Simulation summary

compound & space group & system & lab value & method & theoretical electronic band gap [eV] \\
\hline
Pb4SnSe5 & I4/mmm & - & - & LAK & 0.52 \\
FeCoNi2 & #47 & -3% biaxial strain in (001), no Poisson relaxation & - & PBEsol & 0.00 \\
cuprite (cuprous oxide) & - & - & band gap = 2.17 eV (300 K, direct) & rSCAN & 0.80 \\
Ge3Sb2S3Te3 & #8 & - & - & r2SCAN+rVV10 & 0.43 \\
lead selenide & #194 & - & PbSe (cubic, Fm-3m): band gap = 0.28 eV (direct) & GW (G0W0@LDA) & 1.41 \\
lanthanum lutetium oxide & #164 & P = 3 GPa & LaLuO3 (Pnma): optical gap = 5.6 eV (at an unstated temperature, on a single crystal) & PBE0@PBE & 6.15 \\
ordered ZnGa0.5In1.5O4 & #166 & ε_biax = +1.2% in the (0001) plane & - & PBEsol & 1.37 \\
InNaO & P-42m & - & - & PBEsol & 0.00 \\